Computed values

PBEsol run on matlockite-type BaFI [P4/nmm], +1.6% uniaxial strain along [100] (remark: without LO-TO splitting) finished: highest phonon wavenumber at q = 0 (without LO–TO splitting) = 242 cm-1
r2SCAN run on ZnSnN2 [R-3m], on the lattice of ZnGeN2 (remark: doubtful) finished: m_h* (harmonic average over directions) = 0.453 m0
PBE+D3 run on monoclinic Au3Ag3Sn2 [Pm] (remark: doubtful: it includes the strain energy of another functional's geometry) finished: ΔE_f = 0.06 eV per atom
r2SCAN run on In2SeS [P-6m2] (remark: doubtful: it includes the strain energy of another functional's geometry) finished: ΔE_f = -0.70 eV per atom
GFN1-xTB (tight binding) run on rhombohedral B2NP [R3m], +3% biaxial strain in the (0001) plane (remark: without LO-TO splitting) finished: highest phonon wavenumber at q = 0 (without LO–TO splitting) = 939 cm-1
PBEsol run on Cu2CdSnO4 [P-3m1], +0.75% biaxial strain in the (0001) plane finished: spin polarisation in the vicinity of the Fermi level = -36.13 %, largest atomic spin magnetic moment = 0.177 Bohr magnetons, E_strained − E_unstrained = 0.452 meV atom⁻¹, avg. in-plane stress (+ = tension) = 0.872 GPa
PBE run on AlB2P3 [P3m1], +0.5% uniaxial strain along [0001] finished: avg. transverse strain ε_T = -0.091 %
LDA run on hafnium diselenide, freestanding sheet, +2.4% uniaxial strain in its plane, at right angles to a shortest lattice vector, other dimensions held finished: minimum optical phonon frequency ω_min at the Γ point (imaginary modes negative) = 95.06 cm-1
PBEsol run on hexagonal RhCo [P-6m2], +1.2% biaxial strain in the (10-10) plane finished: minimum optical phonon frequency ω_min at the Γ point (imaginary modes negative) = 154.2 cm-1
PET-OMat-S (machine-learned potential) run on hexagonal LaCdGe [P-6m2] finished: minimum optical phonon frequency ω_min at the Γ point (imaginary modes negative) = -43.90 cm-1
PET-OMat-S (machine-learned potential) run on trigonal CdCu3S4 [P3m1] finished: elastic constant C44 = 9.89 GPa
PET-OMAD-S (machine-learned potential) run on cubic Li2AuGa [F-43m], at 10 GPa finished: V/N = 12.9 Å³ per atom; vs experiment: Li2AuGa (F-43m) at ambient pressure: volume 14.81 Å³/atom (diffraction)
GW (G₀W₀@PBE) run on cubic boron nitride finished: calculated minimum direct band gap = 11.00 eV; vs experiment: BN (hexagonal (layered), P63/mmc): smallest direct gap 6.42 eV (film, 300 K, photocurrent excitation spectroscopy)
PET-OMat-S (machine-learned potential) run on triclinic Pb2SSe [P-1], P-1 order finished: ΔE_f = -0.55 eV per atom
PBE run on orthorhombic silica [Pna21], +3% biaxial strain in the (001) plane, other dimensions held (remark: doubtful) finished: m_h* (harmonic average over directions) = 1.790 m0
HSE06@PBE run on tetragonal AlGaN2 [P4/mmm], +0.5% uniaxial strain along [110] finished: calculated bandgap energy = 2.34 eV
PBEsol run on rhombohedral ZnCdW2O6 [R32], -4.5% biaxial strain in the (0001) plane, other dimensions held finished: calculated bandgap energy = 0.00 eV
PBE run on HfVSe2Te2, sheet, +1% uniaxial strain along a shortest lattice vector (remark: doubtful) finished: workfunction = 5.19 eV
SevenNet-0 (machine-learned potential) run on monoclinic W2Mo5CrN8 [Pm], -1% uniaxial strain along [010] finished: V/N = 10.1 Å³ per atom
PBE+D3(BJ) run on monoclinic Mo4SSe5Te2 [Pm] finished: V/N = 20.4 Å³ per atom
HSE06@PBE run on wurtzite zinc selenide finished: calculated minimum direct band gap = 2.153 eV; vs experiment: band gap 2.8 eV (wurtzite, 0 K, direct)
PBEsol run on orthorhombic Li8S [Immm], on the lattice of Ag8S finished: electronic density of states near the Fermi level (within about 0.2 eV) = 0.238 states/eV per atom
GW (G₀W₀@PBE) run on orthorhombic Ga2AlAs3 [Imm2] finished: calculated bandgap energy = 1.80 eV
SCAN run on cadmium telluride, +2.4% biaxial strain in the (001) plane finished: E_strained − E_unstrained = 4.736 meV atom⁻¹, avg. in-plane stress (+ = tension) = 0.912 GPa
PBE run on rhombohedral YLF [R-3m] finished: elastic constant C33 = 52.77 GPa, elastic constant C44 = 25.45 GPa
PBE run on CoAgCu6 [P4/mmm], -3% biaxial strain in the (001) plane finished: net magnetic moment μ = 0.15 Bohr magnetons per atom
PBE run on zinc-blende boron phosphide [F-43m] finished: V/N = 11.8 Å³ per atom; vs experiment: volume 11.77 Å³/atom (diffraction)
PBEsol run on trigonal K2PtC2 [P-3m1] (remark: doubtful) finished: total (electronic + ionic) dielectric constant = 14.6
PET-OMAD-S (machine-learned potential) run on rhombohedral YAlPAs [R3m] finished: minimum optical phonon frequency ω_min at the Γ point (imaginary modes negative) = 46.29 cm-1
r2SCAN run on tetragonal In3PAs2 [I-4m2] finished: ΔE_f = -0.39 eV per atom
PBEsol run on tetragonal BaNi2PAs [I4mm], +0.5% biaxial strain in the (001) plane finished: V/N = 18.7 Å³ per atom
r2SCAN run on aluminum chloride, freestanding sheet, +3% biaxial strain in its plane (remark: without LO-TO splitting) finished: highest phonon wavenumber at q = 0 (without LO–TO splitting) = 474 cm-1